Relaxed structures from a DFT study of interstitial As in HfSiO4 (I41/amd)

They can include metastable forms and reference structures, such as a clean host or a free molecule. Learned potentials proposed many of the starting structures, and made any amorphous part.

A periodic cell (AsHf16O64Si16, charge -1), relaxed in DD-RSH-CAM with forces of up to 0.19 eV/Å left:
97
Lattice="6.5812 -6.5812 5.9708 6.5812 6.5812 5.9708 -6.5812 -6.5812 5.9708" pbc="T T T"
As 1.231 0.287 1.267
O -1.158 -1.678 2.633
O 1.266 -2.066 2.769
Si 0.036 -1.723 3.729
Hf 3.253 1.673 3.768
O 3.355 -2.848 4.145
O 3.234 -0.439 4.097
O 0.062 -0.465 4.756
O -0.07 -2.873 4.864
Hf 0.031 -4.95 5.221
Si 3.289 -1.63 5.202
O 4.429 -4.83 5.549
O -4.325 -4.556 5.495
O -1.994 -4.921 5.633
O 2.073 -4.938 5.649
O 4.489 1.616 5.63
O 2.1 1.618 5.681
O 2.089 -1.664 6.283
O 4.49 -1.599 6.282
Si -3.222 -4.81 6.65
Si 3.301 -4.929 6.699
Hf -0.001 -1.662 6.7
Hf 6.579 -1.664 6.704
Si 3.308 1.623 6.735
Hf 6.515 4.797 6.679
O 0.008 -6.161 7.145
O 5.855 -6.01 7.079
O 6.601 0.395 7.129
O 6.555 2.765 7.089
O 0.01 -3.742 7.161
O 6.514 -3.659 7.176
O -3.276 -6.132 7.654
O 3.248 -6.134 7.779
O -3.242 -3.714 7.822
O 3.308 -3.73 7.776
O 3.317 0.42 7.804
O 3.308 2.839 7.79
Hf -3.303 -8.342 8.198
Hf 3.308 -8.215 8.206
Si -0.012 -4.957 8.216
Hf 3.293 -1.648 8.21
Si 6.6 1.598 8.202
Si 6.561 -4.863 8.278
O -1.209 -8.257 8.627
O 1.212 -8.257 8.635
O -1.215 -1.67 8.6
O 1.203 -1.673 8.625
O 7.787 -1.657 8.65
O 5.37 -1.618 8.636
O -1.23 -4.98 9.277
O 1.193 -4.952 9.292
O 5.398 1.625 9.268
O 7.805 1.615 9.271
O 5.368 -4.902 9.374
O 7.732 -4.603 9.477
Si -0.001 -8.269 9.7
Hf 3.296 -4.939 9.695
Si -0.02 -1.68 9.682
Si 6.57 -1.641 9.716
Hf 9.892 1.638 9.705
Hf 3.313 1.674 9.69
O 3.388 -9.37 10.046
O 3.29 -6.998 10.115
O 3.358 -2.865 10.062
O 9.879 -2.854 10.132
O 9.871 -0.449 10.129
O 3.245 -0.448 10.181
O -0.046 -2.912 10.731
O -0.012 -9.456 10.783
O -0.001 -7.048 10.758
O 6.507 -2.804 10.839
O -0.067 -0.502 10.766
O 6.592 -0.426 10.774
Si 3.303 -8.217 11.175
Hf 0.001 -4.988 11.177
Hf 6.579 -4.919 11.223
Si 3.306 -1.713 11.19
Si 9.842 -1.654 11.199
Hf -0.019 -11.555 11.274
O 2.082 -4.953 11.615
O 4.488 -4.955 11.628
O 2.091 -8.239 12.247
O 2.132 -2.004 12.238
O 4.494 -8.215 12.261
O 4.5 -1.656 12.278
O 11.029 -1.716 12.278
O 8.64 -1.65 12.267
Si 3.287 -4.972 12.687
Hf 6.567 -1.654 12.698
O 6.587 -6.172 13.099
O 6.59 -3.756 13.129
O 3.272 -6.179 13.751
O 3.356 -3.796 13.793
Hf 3.283 -8.221 14.179
Si 6.599 -4.979 14.194
O 5.384 -4.997 15.248
O 7.813 -4.993 15.244

A periodic cell (AsHf16O64Si16, charge -2, net moment 1 μB), relaxed in DD-RSH-CAM with forces of up to 0.15 eV/Å left:
97
Lattice="6.5812 -6.5812 5.9708 6.5812 6.5812 5.9708 -6.5812 -6.5812 5.9708" pbc="T T T"
O -1.047 -2.247 2.521
O 1.254 -1.628 2.659
Si 0.004 -1.591 3.732
Hf 3.294 1.626 3.717
O 3.333 -2.857 4.137
O 3.315 -0.451 4.167
O -0.007 -2.824 4.823
O 0.365 -0.501 4.985
Hf 0.01 -4.9 5.188
Si 3.32 -1.669 5.228
O -2.044 -4.937 5.622
O -4.409 -4.844 5.561
O 2.08 -4.834 5.556
O 4.52 1.627 5.64
O 2.116 1.661 5.632
O 4.481 -5.027 5.673
O 4.533 -1.667 6.294
O 2.163 -1.748 6.35
Si 3.221 -4.965 6.697
Si -3.258 -4.933 6.687
Hf 6.59 -1.696 6.727
Hf 0.045 -1.639 6.694
Si 3.31 1.617 6.707
Hf 6.612 4.894 6.704
O 6.984 -6.085 6.929
O 6.701 2.764 7.026
O -0.007 -6.14 7.119
O 6.572 -3.769 7.098
O 0.008 -3.738 7.121
O 6.603 0.388 7.133
O -3.263 -6.153 7.748
O 2.823 -6.154 7.677
O 3.327 -3.777 7.793
O -3.245 -3.745 7.777
O 3.303 0.403 7.769
O 3.284 2.809 7.782
Hf -3.292 -8.231 8.196
Hf 3.249 -8.247 8.172
Si 6.605 -5.005 8.182
Si -0.004 -4.939 8.193
Hf 3.315 -1.688 8.213
Si 6.609 1.628 8.169
O 1.158 -8.295 8.581
O -1.221 -8.22 8.626
O -1.209 -1.668 8.601
O 1.217 -1.669 8.62
O 7.801 -1.678 8.639
O 5.395 -1.638 8.646
As 5.133 -6.597 8.91
O 5.398 1.619 9.241
O 7.803 1.662 9.249
O -1.216 -4.96 9.26
O 7.844 -4.971 9.261
O 1.163 -4.884 9.305
O 5.542 -4.384 9.402
Si -0.009 -8.241 9.693
Hf 3.257 -4.948 9.711
Si -0.004 -1.662 9.675
Si 6.606 -1.643 9.718
Hf 9.884 1.641 9.697
Hf 3.319 1.665 9.675
O 3.322 -9.409 10.092
O 9.906 -2.863 10.098
O 3.288 -2.838 10.105
O 9.855 -0.453 10.105
O 3.297 -0.428 10.118
O 2.836 -7.027 10.207
O -0.012 -0.447 10.716
O 0.004 -9.442 10.765
O -0.009 -7.04 10.768
O -0.016 -2.856 10.759
O 6.603 -0.404 10.755
O 6.691 -2.781 10.858
Hf 0.053 -11.539 11.195
Si 3.218 -8.221 11.187
Hf 0.026 -4.96 11.175
Hf 6.619 -4.91 11.192
Si 9.886 -1.661 11.176
Si 3.305 -1.644 11.18
O 4.517 -4.986 11.614
O 2.105 -4.905 11.613
O 4.477 -8.162 12.213
O 8.68 -1.703 12.242
O 4.515 -1.647 12.246
O 11.093 -1.635 12.239
O 2.077 -8.346 12.327
O 2.111 -1.687 12.255
Si 3.31 -4.947 12.679
Hf 6.601 -1.637 12.683
O 6.578 -6.151 13.146
O 6.568 -3.743 13.099
O 3.275 -6.151 13.755
O 3.33 -3.741 13.753
Hf 3.299 -8.243 14.157
Si 6.579 -4.936 14.186
O 7.799 -4.931 15.241
O 5.374 -4.931 15.257

A periodic cell (AsHf16O64Si16, charge -3), relaxed in DD-RSH-CAM with forces of up to 0.25 eV/Å left:
97
Lattice="6.5812 -6.5812 5.9708 6.5812 6.5812 5.9708 -6.5812 -6.5812 5.9708" pbc="T T T"
As 1.278 0.249 1.308
O -1.198 -1.658 2.627
O 1.185 -2.108 2.713
Si 0.001 -1.745 3.716
Hf 3.284 1.665 3.716
O 3.254 -2.776 4.077
O 3.192 -0.406 4.152
O 0.056 -0.5 4.755
O -0.076 -2.896 4.86
Si 3.267 -1.637 5.201
Hf 0.096 -4.969 5.285
O 4.462 -4.572 5.339
O -4.342 -4.611 5.478
O -2.033 -4.985 5.636
O 4.503 1.609 5.644
O 2.227 -5.021 5.688
O 2.102 1.625 5.682
O 2.086 -1.698 6.304
O 4.489 -1.621 6.259
Si -3.282 -4.997 6.725
Si 3.648 -5.021 6.725
Hf -0.004 -1.67 6.694
Hf 6.584 -1.67 6.703
Si 3.31 1.608 6.733
Hf 6.518 4.753 6.666
O 5.315 -5.587 7.075
O 6.61 0.381 7.146
O 6.554 2.735 7.105
O 0.047 -6.162 7.178
O 0.036 -3.755 7.153
O 6.615 -3.606 7.208
O 3.142 -6.18 7.839
O 3.428 -3.771 7.782
O -3.316 -3.741 7.798
O 3.32 0.39 7.787
O 3.318 2.824 7.79
O -2.718 -6.063 7.888
Hf -3.382 -8.174 8.182
Hf 3.278 -8.214 8.209
Si 0.015 -4.947 8.239
Si 6.47 -4.911 8.214
Hf 3.301 -1.699 8.197
Si 6.594 1.576 8.228
O -1.218 -8.275 8.621
O 1.196 -8.271 8.629
O -1.213 -1.688 8.584
O 1.197 -1.681 8.637
O 5.371 -1.607 8.638
O 7.793 -1.621 8.677
O 1.221 -4.928 9.306
O 5.394 1.607 9.283
O 7.787 1.6 9.312
O -1.142 -4.856 9.359
O 5.376 -4.904 9.431
O 7.719 -4.644 9.448
Si -0.017 -8.267 9.69
Hf 3.3 -4.966 9.69
Si -0.035 -1.666 9.683
Si 6.566 -1.635 9.721
Hf 3.318 1.656 9.729
Hf 9.88 1.693 9.683
O 3.376 -9.382 10.053
O 3.283 -7.019 10.147
O 3.356 -2.887 10.053
O 9.89 -2.847 10.121
O 9.901 -0.447 10.116
O 3.224 -0.483 10.15
O -0.007 -7.038 10.741
O -0.048 -2.887 10.745
O 0.019 -9.443 10.776
O 6.492 -2.796 10.838
O -0.123 -0.476 10.752
O 6.579 -0.431 10.798
Si 3.298 -8.243 11.188
Hf 0.011 -4.976 11.183
Hf 6.604 -4.917 11.184
Si 3.275 -1.734 11.172
Si 9.834 -1.644 11.188
Hf -0.041 -11.538 11.26
O 2.086 -4.956 11.614
O 4.496 -4.959 11.648
O 2.07 -2.035 12.173
O 2.088 -8.239 12.257
O 4.493 -8.238 12.266
O 8.626 -1.672 12.25
O 11.022 -1.678 12.276
O 4.456 -1.638 12.267
Si 3.287 -4.951 12.697
Hf 6.539 -1.66 12.706
O 6.622 -6.188 13.071
O 6.61 -3.758 13.101
O 3.255 -6.179 13.74
O 3.311 -3.756 13.772
Hf 3.273 -8.245 14.178
Si 6.614 -4.987 14.158
O 5.379 -5.016 15.159
O 7.815 -4.996 15.219

A periodic cell (AsHf16O64Si16, charge -4, net moment 1 μB), relaxed in DD-RSH-CAM:
97
Lattice="6.5812 -6.5812 5.9708 6.5812 6.5812 5.9708 -6.5812 -6.5812 5.9708" pbc="T T T"
As 1.355 0.29 1.367
O -1.204 -1.652 2.635
O 1.178 -2.085 2.707
Hf 3.236 1.614 3.635
Si 0.001 -1.73 3.716
O 3.249 -2.793 4.088
O 3.256 -0.428 4.195
O 0.056 -0.492 4.76
O -0.07 -2.886 4.857
Si 3.285 -1.665 5.217
Hf 0.09 -4.964 5.279
O 4.47 -4.581 5.346
O -4.362 -4.603 5.438
O -2.035 -4.991 5.609
O 2.225 -5.024 5.692
O 2.078 1.602 5.693
O 4.513 1.592 5.67
O 2.091 -1.712 6.311
O 4.499 -1.653 6.285
Si -3.29 -5.069 6.7
Si 3.653 -5.033 6.721
Hf -0.001 -1.665 6.697
Hf 6.589 -1.667 6.707
Si 3.3 1.595 6.722
Hf 6.555 4.808 6.686
O 5.344 -5.627 7.068
O 0.024 -3.751 7.147
O 6.554 2.762 7.107
O 0.065 -6.155 7.173
O 6.593 -3.611 7.208
O 6.614 0.39 7.154
O 3.151 -6.19 7.833
O -3.325 -3.77 7.758
O 3.435 -3.784 7.784
O 3.31 0.379 7.786
O 3.304 2.816 7.782
O -2.597 -6.067 7.894
Hf 3.284 -8.223 8.197
Hf -3.375 -8.1 8.198
Si 0.003 -4.941 8.238
Si 6.456 -4.918 8.227
Hf 3.303 -1.704 8.205
Si 6.591 1.596 8.223
O -1.201 -8.274 8.623
O 1.208 -8.266 8.633
O -1.211 -1.678 8.591
O 1.195 -1.682 8.638
O 5.371 -1.603 8.646
O 7.788 -1.626 8.672
O 1.223 -4.92 9.294
O 5.388 1.621 9.272
O 7.78 1.61 9.313
O 5.341 -4.898 9.43
O -1.133 -4.821 9.37
O 7.666 -4.586 9.466
Si -0.007 -8.253 9.695
Hf 3.285 -4.968 9.7
Si -0.031 -1.657 9.692
Si 6.568 -1.631 9.725
Hf 3.305 1.654 9.713
Hf 9.883 1.691 9.681
O 3.385 -9.382 10.044
O 3.348 -2.883 10.06
O 9.876 -2.855 10.098
O 3.225 -0.486 10.137
O 9.902 -0.455 10.118
O 3.28 -7.022 10.152
O -0.002 -7.024 10.745
O 0.024 -9.425 10.784
O -0.047 -2.869 10.757
O 6.477 -2.781 10.849
O -0.091 -0.465 10.763
O 6.588 -0.422 10.793
Si 3.3 -8.251 11.186
Hf -0.015 -4.954 11.184
Hf 6.59 -4.904 11.187
Si 3.269 -1.722 11.18
Si 9.842 -1.665 11.177
Hf -0.003 -11.526 11.28
O 2.073 -4.959 11.612
O 4.481 -4.962 11.656
O 2.057 -2.032 12.165
O 8.631 -1.685 12.244
O 2.09 -8.251 12.254
O 4.497 -8.249 12.263
O 11.032 -1.692 12.269
O 4.466 -1.647 12.258
Si 3.268 -4.958 12.705
Hf 6.535 -1.653 12.71
O 6.607 -6.192 13.069
O 6.598 -3.754 13.099
O 3.235 -6.201 13.734
O 3.283 -3.766 13.778
Hf 3.274 -8.275 14.179
Si 6.593 -4.987 14.152
O 5.351 -5.026 15.134
O 7.801 -4.994 15.199

A periodic cell (AsHf16O64Si16, charge -5), relaxed in DD-RSH-CAM with forces of up to 0.12 eV/Å left:
97
Lattice="6.5812 -6.5812 5.9708 6.5812 6.5812 5.9708 -6.5812 -6.5812 5.9708" pbc="T T T"
As 1.246 0.266 1.453
O -1.216 -1.679 2.649
O 1.178 -2.121 2.704
Hf 3.228 1.628 3.595
Si 0.008 -1.731 3.709
O 3.237 -2.813 4.117
O 3.183 -0.41 4.173
O 0.047 -0.489 4.755
O -0.065 -2.883 4.859
Si 3.264 -1.652 5.195
Hf 0.083 -4.964 5.279
O 4.471 -4.593 5.35
O -4.369 -4.722 5.435
O -2.003 -5.015 5.608
O 4.509 1.613 5.643
O 2.222 -5.011 5.704
O 2.071 1.628 5.697
O 2.083 -1.69 6.313
O 4.494 -1.631 6.258
Si -3.287 -5.331 6.649
Si 3.642 -5.013 6.735
Hf 0.005 -1.666 6.692
Hf 6.575 -1.672 6.699
Si 3.305 1.622 6.705
Hf 6.578 4.749 6.691
O 5.309 -5.571 7.103
O 6.541 2.723 7.103
O 0.065 -6.151 7.181
O 0.039 -3.743 7.15
O 6.611 -3.61 7.209
O 6.609 0.37 7.152
O -3.348 -3.857 7.726
O 3.136 -6.169 7.843
O 3.423 -3.759 7.807
O 3.328 0.405 7.755
O 3.316 2.84 7.77
Hf -3.384 -8.034 8.049
O -2.552 -6.075 7.991
Hf 3.289 -8.19 8.198
Si 0.014 -4.932 8.239
Hf 3.304 -1.681 8.238
Si 6.596 1.57 8.225
Si 6.425 -4.892 8.254
O -1.198 -8.296 8.623
O 1.214 -8.27 8.638
O -1.218 -1.678 8.59
O 1.18 -1.663 8.629
O 5.393 -1.623 8.636
O 7.803 -1.631 8.666
O 1.227 -4.913 9.304
O 5.393 1.623 9.267
O 7.782 1.587 9.313
O -1.117 -4.795 9.372
O 5.332 -4.831 9.46
O 7.674 -4.577 9.471
Si -0.01 -8.271 9.69
Hf 3.28 -4.869 9.746
Si -0.037 -1.653 9.69
Si 6.585 -1.637 9.722
Hf 3.309 1.67 9.695
Hf 9.886 1.71 9.686
O 3.264 -0.44 10.024
O 3.352 -9.374 10.054
O 9.894 -2.861 10.09
O 3.303 -2.773 10.112
O 9.904 -0.456 10.113
O 3.291 -6.991 10.158
O -0.004 -7.035 10.737
O -0.065 -2.872 10.744
O 0.035 -9.445 10.783
O 6.541 -2.786 10.844
O -0.069 -0.459 10.764
O 6.59 -0.424 10.785
Si 3.296 -8.23 11.18
Hf -0.016 -4.959 11.174
Hf 6.595 -4.894 11.199
Si 9.856 -1.659 11.171
Hf 0.01 -11.545 11.311
Si 3.242 -1.498 11.282
O 2.07 -4.959 11.624
O 4.479 -4.953 11.665
O 2.084 -8.254 12.246
O 2.005 -2.105 12.167
O 4.548 -1.792 12.238
O 8.649 -1.681 12.243
O 4.494 -8.258 12.259
O 11.046 -1.68 12.262
Si 3.269 -4.964 12.719
Hf 6.542 -1.665 12.712
O 6.596 -6.19 13.069
O 6.61 -3.763 13.1
O 3.243 -6.223 13.726
O 3.289 -3.779 13.79
Hf 3.272 -8.335 14.148
Si 6.598 -4.989 14.156
O 5.369 -5.025 15.153
O 7.817 -4.986 15.179

A periodic cell (AsHf16O64Si16, charge -5, net moment 2 μB), relaxed in DD-RSH-CAM with forces of up to 0.13 eV/Å left:
97
Lattice="6.5812 -6.5812 5.9708 6.5812 6.5812 5.9708 -6.5812 -6.5812 5.9708" pbc="T T T"
As 1.409 0.282 1.442
O -1.214 -1.655 2.648
O 1.176 -2.089 2.712
Hf 3.158 1.595 3.526
Si 0.006 -1.725 3.714
O 3.249 -2.802 4.104
O 3.256 -0.421 4.188
O 0.063 -0.487 4.76
O -0.072 -2.879 4.861
Si 3.283 -1.653 5.21
Hf 0.076 -4.96 5.283
O 4.473 -4.603 5.338
O -4.373 -4.613 5.444
O -2.047 -4.994 5.593
O 2.22 -5.021 5.697
O 2.094 1.607 5.681
O 4.59 1.578 5.793
O 2.091 -1.708 6.309
O 4.494 -1.637 6.284
Si -3.298 -5.077 6.715
Si 3.65 -5.042 6.711
Hf -0.001 -1.662 6.698
Hf 6.593 -1.66 6.708
Si 3.305 1.595 6.725
Hf 6.55 4.824 6.703
O 5.34 -5.653 7.07
O 6.602 2.764 7.117
O 0.071 -6.152 7.171
O 0.002 -3.75 7.153
O 6.549 -3.6 7.219
O 6.647 0.381 7.175
O -3.23 -3.716 7.708
O 3.144 -6.193 7.83
O -2.555 -6.102 7.845
O 3.441 -3.787 7.771
O 3.277 0.381 7.801
O 3.277 2.815 7.795
Hf 3.289 -8.227 8.195
Hf -3.34 -8.141 8.183
Si -0.018 -4.944 8.246
Si 6.442 -4.933 8.212
Hf 3.303 -1.703 8.202
Si 6.6 1.599 8.225
O -1.165 -8.275 8.624
O 1.229 -8.265 8.641
O -1.2 -1.651 8.595
O 1.199 -1.682 8.639
O 5.364 -1.592 8.651
O 7.785 -1.634 8.674
O 1.22 -4.911 9.28
O 5.383 1.627 9.262
O 7.773 1.609 9.335
O 5.327 -4.914 9.425
O -1.148 -4.84 9.383
O 7.627 -4.542 9.464
Si 0.016 -8.247 9.703
Hf 3.276 -4.97 9.692
Si -0.023 -1.647 9.701
Si 6.564 -1.629 9.724
Hf 3.293 1.654 9.719
Hf 9.877 1.686 9.681
O 3.387 -9.384 10.055
O 3.276 -7.022 10.149
O 3.345 -2.883 10.053
O 9.867 -2.852 10.083
O 3.226 -0.49 10.138
O 9.897 -0.45 10.125
O 0.014 -7.017 10.749
O 0.033 -9.413 10.796
O -0.048 -2.866 10.752
O -0.069 -0.454 10.77
O 6.585 -0.418 10.791
O 6.465 -2.774 10.852
Si 3.305 -8.246 11.189
Hf -0.028 -4.944 11.193
Hf 6.593 -4.897 11.18
Si 3.266 -1.726 11.181
Si 9.834 -1.674 11.17
Hf 0.022 -11.526 11.322
O 2.077 -4.965 11.595
O 4.483 -4.964 11.662
O 2.051 -2.024 12.154
O 4.476 -1.678 12.247
O 8.62 -1.69 12.236
O 2.094 -8.257 12.253
O 4.511 -8.214 12.251
O 11.016 -1.696 12.27
Si 3.26 -4.969 12.701
Hf 6.539 -1.649 12.712
O 6.624 -6.188 13.065
O 6.605 -3.752 13.094
O 3.213 -6.214 13.723
O 3.252 -3.78 13.771
Hf 3.279 -8.277 14.183
Si 6.58 -4.984 14.151
O 5.298 -5.034 15.066
O 7.777 -4.987 15.207

A periodic cell (AsHf16O64Si16, net moment 1 μB), relaxed in HSE06 with forces of up to 0.26 eV/Å left:
97
Lattice="6.5812 -6.5812 5.9708 6.5812 6.5812 5.9708 -6.5812 -6.5812 5.9708" pbc="T T T"
As 1.308 0.288 1.299
O -1.181 -1.684 2.649
O 1.259 -1.886 2.726
Si 0.018 -1.678 3.742
Hf 3.283 1.69 3.792
O 3.339 -2.843 4.147
O 3.25 -0.416 4.097
O 0.039 -0.417 4.765
O -0.025 -2.85 4.857
Hf 0.04 -4.921 5.228
Si 3.293 -1.611 5.206
O -1.996 -4.871 5.615
O 2.078 -4.927 5.643
O 4.452 -4.846 5.57
O -4.387 -4.699 5.574
O 4.505 1.636 5.646
O 2.097 1.634 5.68
O 2.086 -1.633 6.289
O 4.505 -1.586 6.283
Si 3.297 -4.92 6.71
Si -3.183 -4.808 6.677
Hf 0.007 -1.632 6.718
Hf 6.586 -1.626 6.706
Si 3.308 1.641 6.743
Hf 6.529 4.828 6.677
O 0.006 -6.131 7.14
O 5.935 -6.05 7.142
O 6.517 -3.656 7.127
O 6.607 0.422 7.134
O 6.566 2.807 7.101
O 0.011 -3.703 7.162
O -3.194 -6.141 7.675
O 3.27 -6.131 7.787
O -3.23 -3.702 7.836
O 3.307 -3.708 7.775
O 3.313 0.435 7.823
O 3.301 2.86 7.805
Hf -3.242 -8.342 8.199
Hf 3.307 -8.211 8.218
Si -0.002 -4.924 8.22
Hf 3.3 -1.64 8.208
Si 6.595 1.627 8.209
Si 6.562 -4.815 8.269
O -1.199 -8.219 8.63
O 1.232 -8.215 8.633
O -1.208 -1.617 8.622
O 1.223 -1.637 8.635
O 5.376 -1.602 8.628
O 7.799 -1.646 8.643
O -1.223 -4.948 9.29
O 1.211 -4.922 9.295
O 5.388 1.644 9.277
O 7.809 1.663 9.278
O 5.366 -4.849 9.364
O 7.743 -4.622 9.459
Si 0.018 -8.217 9.697
Hf 3.297 -4.931 9.699
Si 0.001 -1.63 9.698
Si 6.58 -1.619 9.715
Hf 9.877 1.647 9.706
Hf 3.312 1.665 9.697
O 3.339 -9.402 10.088
O 3.309 -6.997 10.119
O 3.369 -2.86 10.057
O 9.886 -2.84 10.134
O 9.878 -0.423 10.133
O 3.257 -0.43 10.192
O -0.038 -2.869 10.75
O -0.003 -9.429 10.765
O 0.015 -7.008 10.772
O 6.531 -2.788 10.838
O -0.012 -0.435 10.793
O 6.601 -0.395 10.775
Hf -0.067 -11.476 11.179
Si 3.304 -8.213 11.191
Hf 0.012 -4.951 11.179
Hf 6.579 -4.891 11.229
Si 3.319 -1.711 11.193
Si 9.857 -1.634 11.206
O 2.082 -4.939 11.616
O 4.501 -4.944 11.627
O 2.088 -8.232 12.266
O 4.509 -8.212 12.273
O 2.146 -2.012 12.252
O 4.527 -1.651 12.278
O 11.052 -1.691 12.284
O 8.649 -1.628 12.275
Si 3.293 -4.962 12.688
Hf 6.589 -1.62 12.699
O 6.595 -6.146 13.107
O 6.596 -3.712 13.129
O 3.272 -6.167 13.766
O 3.366 -3.783 13.803
Hf 3.296 -8.206 14.188
Si 6.603 -4.94 14.186
O 5.384 -4.953 15.259
O 7.803 -4.945 15.271

A periodic cell (AsHf16O64Si16, charge +2, atomic moments summing to 0.8 μB), relaxed in r2SCAN with forces of up to 0.37 eV/Å left:
97
Lattice="6.5812 -6.5812 5.9708 6.5812 6.5812 5.9708 -6.5812 -6.5812 5.9708" pbc="T T T"
O 1.179 -1.632 2.649
O -1.269 -1.709 2.665
Si -0.036 -1.656 3.733
Hf 3.305 1.616 3.781
O 3.267 -2.874 4.146
O 3.252 -0.441 4.19
O -0.03 -2.872 4.812
O -0.025 -0.439 4.815
Hf 0.053 -4.948 5.213
Si 3.238 -1.664 5.234
O -1.962 -5.032 5.621
O 2.059 -4.931 5.628
O 4.428 -4.935 5.608
O -4.304 -5.342 5.731
O 2.072 1.667 5.652
O 4.499 1.68 5.66
O 2.039 -1.689 6.319
O 4.43 -1.624 6.344
Si 3.245 -4.929 6.717
Hf 0.005 -1.659 6.726
Hf 6.424 -1.531 6.743
Si 3.281 1.673 6.735
Hf 6.574 4.919 6.721
Si -3.025 -5.112 6.808
O 0.025 -6.172 7.145
O 6.517 -6.155 7.111
O 0.005 -3.732 7.136
O 6.476 -3.716 7.148
O 6.543 0.462 7.133
O 6.601 2.876 7.125
O 3.271 -6.157 7.76
O -3.173 -3.796 7.776
O 3.287 -3.729 7.798
O 3.28 0.427 7.796
O -3.132 -6.243 7.908
O 3.278 2.855 7.871
Hf 3.26 -8.193 8.124
Hf -3.315 -8.282 8.234
Si 6.559 -4.958 8.217
Si 0.018 -4.947 8.217
Hf 3.255 -1.683 8.213
Si 6.586 1.676 8.202
O -1.237 -8.215 8.574
O -1.23 -1.671 8.631
O 1.207 -1.66 8.633
O 7.783 -1.681 8.575
O 5.348 -1.626 8.628
O 1.215 -8.254 8.688
O 7.817 -4.959 9.249
O 1.234 -4.951 9.293
O 5.361 -4.953 9.304
O -1.199 -4.922 9.306
O 7.797 1.646 9.276
O 5.367 1.659 9.268
Hf 3.366 1.49 9.648
Si -0.072 -8.184 9.691
Hf 3.295 -4.927 9.698
Si -0.012 -1.687 9.698
Si 6.589 -1.666 9.693
Hf 9.842 1.639 9.679
O 3.382 -7.036 10.009
O 3.272 -2.895 10.117
O 9.844 -2.867 10.091
O 3.307 -0.499 10.081
O 9.852 -0.44 10.112
O 3.126 -9.536 10.426
O -0.269 -9.372 10.789
O -0.077 -6.971 10.774
O 0.007 -2.877 10.79
O 6.577 -2.884 10.769
O -0.033 -0.476 10.778
O 6.608 -0.446 10.766
Hf -0.215 -11.646 11.135
Si 3.344 -8.05 11.222
Hf 6.583 -4.95 11.202
Hf 0.003 -4.92 11.187
Si 3.279 -1.691 11.201
Si 9.851 -1.665 11.182
O 2.083 -4.973 11.604
O 4.51 -4.975 11.617
As 1.796 -10.084 11.761
O 2.047 -7.895 12.211
O 4.504 -8.164 12.311
O 4.501 -1.672 12.255
O 8.644 -1.664 12.276
O 11.067 -1.662 12.262
O 2.067 -1.649 12.281
Si 3.293 -4.958 12.688
Hf 6.554 -1.658 12.678
O 6.623 -6.164 13.117
O 6.597 -3.726 13.118
O 3.293 -6.155 13.793
O 3.284 -3.742 13.765
Hf 3.302 -8.202 14.226
Si 6.615 -4.945 14.189
O 5.352 -4.976 15.234
O 7.799 -4.946 15.33

A periodic cell (AsHf16O64Si16, net moment 1 μB), relaxed in DD-RSH-CAM with forces of up to 0.14 eV/Å left:
97
Lattice="6.5812 -6.5812 5.9708 6.5812 6.5812 5.9708 -6.5812 -6.5812 5.9708" pbc="T T T"
As 1.293 0.293 1.302
O -1.169 -1.682 2.65
O 1.258 -1.881 2.734
Si 0.022 -1.68 3.744
Hf 3.281 1.693 3.796
O 3.341 -2.837 4.149
O 3.26 -0.421 4.103
O 0.036 -0.427 4.767
O -0.023 -2.846 4.856
Hf 0.039 -4.921 5.226
Si 3.295 -1.612 5.206
O -1.998 -4.872 5.621
O 2.082 -4.928 5.645
O 4.442 -4.851 5.569
O -4.374 -4.714 5.572
O 4.499 1.641 5.648
O 2.105 1.637 5.682
O 2.095 -1.632 6.287
O 4.5 -1.59 6.283
Si 3.294 -4.92 6.71
Si -3.182 -4.814 6.676
Hf 0.009 -1.634 6.714
Hf 6.586 -1.623 6.713
Si 3.309 1.642 6.744
Hf 6.527 4.816 6.674
O 0.006 -6.126 7.145
O 5.942 -6.022 7.144
O 6.521 -3.651 7.133
O 6.604 0.428 7.135
O 6.572 2.799 7.102
O 0.011 -3.712 7.163
O -3.212 -6.14 7.666
O 3.27 -6.123 7.786
O -3.229 -3.711 7.831
O 3.303 -3.715 7.772
O 3.311 0.442 7.82
O 3.303 2.854 7.805
Hf -3.241 -8.348 8.2
Hf 3.311 -8.21 8.218
Si -0.003 -4.924 8.22
Hf 3.303 -1.641 8.21
Si 6.594 1.627 8.209
Si 6.555 -4.802 8.273
O -1.19 -8.224 8.629
O 1.225 -8.215 8.633
O -1.202 -1.621 8.621
O 1.216 -1.636 8.634
O 5.383 -1.602 8.633
O 7.795 -1.641 8.646
O -1.217 -4.947 9.29
O 1.201 -4.924 9.296
O 5.393 1.645 9.273
O 7.802 1.658 9.275
O 5.366 -4.844 9.364
O 7.731 -4.627 9.462
Si 0.019 -8.219 9.697
Hf 3.298 -4.93 9.699
Si 0 -1.631 9.694
Si 6.582 -1.616 9.716
Hf 9.871 1.644 9.707
Hf 3.314 1.665 9.697
O 3.337 -9.395 10.09
O 3.309 -7.003 10.119
O 3.365 -2.856 10.061
O 9.885 -2.835 10.137
O 9.879 -0.431 10.133
O 3.266 -0.442 10.188
O -0.033 -2.862 10.747
O -0.003 -9.422 10.764
O 0.014 -7.016 10.769
O 6.537 -2.78 10.836
O -0.02 -0.443 10.787
O 6.602 -0.399 10.773
Hf -0.077 -11.472 11.177
Si 3.305 -8.212 11.19
Hf 0.012 -4.952 11.181
Hf 6.577 -4.888 11.224
Si 3.326 -1.711 11.193
Si 9.858 -1.635 11.206
O 2.088 -4.942 11.617
O 4.492 -4.943 11.631
O 2.096 -8.23 12.262
O 4.502 -8.214 12.272
O 2.16 -1.995 12.251
O 4.526 -1.657 12.277
O 11.048 -1.687 12.281
O 8.659 -1.628 12.275
Si 3.291 -4.964 12.689
Hf 6.592 -1.621 12.693
O 6.594 -6.139 13.109
O 6.595 -3.721 13.127
O 3.275 -6.163 13.764
O 3.357 -3.791 13.801
Hf 3.295 -8.208 14.188
Si 6.602 -4.939 14.186
O 5.388 -4.948 15.257
O 7.794 -4.943 15.269
